Simulation summary

According to r2SCAN meta-GGA, orthorhombic CaTiO3 (space group Pnma) has a shear modulus of 113 GPa and a tensile modulus of 283 GPa. Experiment gives it a shear modulus of 106 GPa (ultrasonic interferometry).